Calculated properties

## BaCaBiSbO6 in R3
mBEEF results
me*: 0.45 mₑ

## S2 Zr1 in #166, +3% biaxial strain in the (0001) plane, other dimensions held
evGW0@r²SCAN results
calculated VBM–CBM gap: 2.1 eV
experiment: unstrained S2 Zr1 (P-3m1): band gap = 1.7 eV

## Nb1 Si1 Ta1 in #69
PBEsol+DMFT results
long-time d-shell moment in the paramagnet (maximum over sites): 0.076 Bohr magnetons
maximum equal-time d-shell moment: 1.727 Bohr magnetons
ratio of the quasiparticle effective mass to the band mass: 1.053

## Co1 Ge1 Mg1 in #129, +1.5% biaxial strain in the (001) plane
r2SCAN meta-GGA results
length of lattice vector a: 3.914 angstrom
c: 6.039 angstrom
crystallographic density Dx: 5.595 g cm⁻³
avg. NN distance rNN: 2.496 angstrom
minimum first-shell distance around Co: 2.378 angstrom
distance from Co to its farthest first-shell neighbor: 2.378 angstrom
experiment: unstrained Co1 Ge1 Mg1 (P4/nmm): a = 3.896, c = 6.193 Å (X-ray diffraction)

## Ga1 N5 Y4 in #71
r2SCAN meta-GGA results
mean atomic volume: 14 A^3/atom

## FeSi in Pm-3m
MS-PBEl results
E_f: -0.5 eV/atom
experiment: FeSi (P213): formation enthalpy = -78.5 kJ/mol (298 K)

## Mg1 Nb2 O6 in #12
HLE16 results
mean electronic dielectric constant ε∞: 4.085
zero-frequency electronic refractive index (directional average): 2.021

## Cd2 In1 Li1 S4 in #121
HISS results
remark: without LO-TO splitting
ω_max(Γ): 350 cm⁻¹

## Hf2NbN in Cmmm
DFT (PBEsol) results
E_f: -0.8 eV/atom

## La1 Mg1 in #63
MACE-MPA-0 (machine-learned potential) results
remark: doubtful: it relaxed to a cell whose proportions differ from the given one's by over 8%
mean atomic volume: 32 A^3/atom
experiment: La1 Mg1 (Pm-3m): volume = 31.29 Å³/atom (diffraction)

## ZrSiC2 in P3m1, at 2.5 GPa
SOGGA11 results
mean atomic volume: 13 A^3/atom

## H4NF-III, +3% shear strain between [110] and [001]
HSE06+BSE results
binding energy of the lowest Q = 0 exciton: 1.095 eV
lowest bright exciton energy: 7.472 eV
n at 589 nm including e–h interaction: 1.613
experiment: unstrained H4NF (solid, P63mc): refractive index = 1.312 (extrapolated to infinite wavelength)